DFT results

According to r²SCAN, LiAg6F12(12-32) surface [R-3] has a work function φ of 6.8 eV.
According to AMSET without the carriers' screening of phonons (r2SCAN's bands fitted to HSE06's, with spin-orbit coupling), guanajuatite (dibismuth triselenide) has a ratio of POP to total scattering rate for holes in the pristine crystal at T = 900 K of 92 %, an AMSET peak σS² along the most favorable axis divided by σS² along the least favorable axis at equal p-type doping and 900 K of 4.3, a (S²σ)_max for hole doping along the highest-PF axis (AMSET, T = 900 K) of 11.4 μW/(cm K²), an AMSET electrical conductivity at 900 K for a hole concentration of 10¹⁹ cm⁻³ of 3 S/cm and a μp from AMSET at 900 K and 10¹⁹ holes/cm³ of 2 cm2/V·s.
At the r2SCAN+rVV10 level, the (311) surface of In3GaSb4 [P-43m] shows a surface energy γ of 0.5 J m⁻².
At the r²SCAN level, Fe2CoSn3(010) surface [Cmmm] shows a surface energy γ of 1.0 J m⁻².
At the phonons at Γ and the response to a field (r2SCAN) level, Cu2HgSiTe2S2 [C2] shows a relative permittivity εr (static, AMSET input) of 15.4 and a ħω_po of 16 meV.
At the r²SCAN level, Tm2In3 [P4/m] shows a mean atomic volume of 25 Å³/atom.
At the rev-vdW-DF2 level, Cs3YF6 [I4/mmm] shows an E_form of -3.4 eV/atom.
According to r²SCAN, TmCrO3 (thulium chromite) [Pnma] has a mean atomic volume of 11 Å³/atom.
At the r²SCAN level, CaCuIn2 [Cmcm] shows a hyperbolic bandwidth of 0.00 eV, a chroma in the L*a*b* color space of 3, a lightness index L* of 82, an a* (+ red, − green) of -3, a b* of 0.0 and a minimum plasma energy over polarizations of 4.22 eV.
According to r2SCAN+rVV10 with independent particles and HSE06's gap, gamma-indium sesquiselenide has a polarization anisotropy of the absorption onset of 0.12 eV, an ion-clamped dielectric constant within the independent-particle approximation (IPA) of 6.86, a photovoltaic efficiency limit for an absorber thickness of 500 nm of 19.8 % and an abs. coeff. (589 nm) of 0.98 per μm. In the lab, In2Se3 (phase not stated) shows an electronic permittivity of 9.53.
At the an optimally tuned hybrid (PBE-based, with a spin-orbit correction) level, AsSe2 [C2] shows a calculated optimally tuned hybrid-functional separation between the lowest direct gap and the fundamental gap of 0.23 eV.
At the GGA-PBEsol level, Sc5In [Cmcm] (remark: the magnetic order is undecided) shows a maximum local magnetic moment of 0.22 Bohr magnetons, a saturation magnetization of 0.07 T, a magnitude of the spin polarisation P at the Fermi energy of 16 % and an E(lowest non-FM order) − E(FM) of 0.0 meV per magnetic atom.
According to r²SCAN, pyrochlore gadolinium ruthenate has an E_form of -2.4 eV/atom.
According to r²SCAN, Bi2CoFeO6 [P4mm] has a mean atomic volume of 13 Å³/atom.
According to r²SCAN, LaRh2P2 [P4/nmm] has a mean atomic volume of 17 Å³/atom.
According to GGA-PBEsol, Ca7Sb3N2 [I4/mmm] has a crystal density of 3.88 g/cm3, an E_compound − E_competing phases of 31 meV atom⁻¹ and a total DOS at the Fermi energy of 0.28 per eV per atom.
At the Meep, on r2SCAN level, Pt3SnBi2 [Cmcm] shows an extinction ratio of the wire-grid polariser at a wavelength of 248 nm of 24.2 dB and a 248 nm transmittance as a wire-grid polarizer of 46 %.
According to r2SCAN, with independent particles, pyrite iridium(IV) oxide has a film extinction coefficient at 365 nm of 0.71 and a real part of the film's complex refractive index at 365 nm of 2.89.
At the r2SCAN+U+rVV10 level, MoBr3 (molybdenum(III) bromide) [P6_3/mcm] shows a net magnetic moment μ of 0.0 μB per atom.
According to r²SCAN, AgGaGeS4 (silver gallium germanium sulfide) [P1] has a B0 of 34 GPa.
At the r²SCAN level, Sr3Ge2P4 [P2_1/c] shows an optical dielectric constant calculated with r2SCAN of 8.74.
According to r²SCAN, Zr3SiO8 [I-42m] has a maximum energy harvesting figure of merit e31,f²/ε of 162.0 GPa.
According to r²SCAN, MnFe6Ge [Cmmm] has a maximum local magnetic moment of 3.80 Bohr magnetons, a saturation magnetization of 1.23 T, a magnitude of the spin polarisation P at the Fermi energy of 31 % and an E(lowest non-FM order) − E(FM) of -13 meV per magnetic atom.
According to HSE06, AlTa2O6 [P4_2/mnm] has a calculated VBM–CBM gap of 1.5 eV.
According to r2SCAN+rVV10, Cu2HgGeTe3S [Cm] has a calculated VBM–CBM gap of 0.0 eV.
At the r²SCAN level, LaSeI [R-3m] shows a net magnetic moment μ of 0.0 μB per atom.
At the HSE06 level, Mg3Al2Se6 [R-3m] shows a calculated VBM–CBM gap of 2.1 eV.
According to r2SCAN0, of the electrons alone, at long wavelengths, Ba2SiO4 (dibarium silicate) [I4/mmm] has a n_max − n_min of 0.047 and a n of 1.902. Measurements on Ba2SiO4 (Pnma) find a refractive index of 1.81 (at 589 nm, least principal value, immersion).
At the Boltzmann equation in r2SCAN level, cubic scandium sesquioxide [Ia-3] shows a ratio of coherence conductivity κc to total lattice thermal conductivity κL at 300 K (BTE with the r2SCAN functional) of 8.73 %, a κL,max/κL,min at 300 K (r2SCAN, BTE) of 1.00, a κ_lat along the lowest-conductivity axis (T = 300 K, BTE, r²SCAN) of 14.21 W/m-K, a r2SCAN Boltzmann-equation mean phonon linewidth relative to frequency at 300 K of 1.15 % and a lattice thermal conductivity (κxx + κyy + κzz)/3 at 300 K in r2SCAN of 14.2 W/m-K. In experiments on Sc2O3 (Ia-3), the thermal conductivity is 17 W/(m K) (bixbyite, 298 K).
At the r2SCAN+rVV10 level, GaAlSb2 [R3m] shows a maximum acousto-optical figure of merit n⁶p²/(ρv³) for longitudinal sound waves of 104.62 10⁻¹⁵ s³/kg, a max. Brillouin FOM (n⁷p²/ρv) of 2389 10⁻⁹ m² s/kg, a mean refractive index change per unit pressure of -35.98 10⁻³ per GPa and a maximum stress-optic coefficient of 27.05 per TPa.
According to r2SCAN+rVV10, NbI2Br2 [Immm] has a net magnetic moment μ of 0.0 μB per atom.
At the PBE0 level, BaBi2O6 [P-31m] shows a static εr of 11.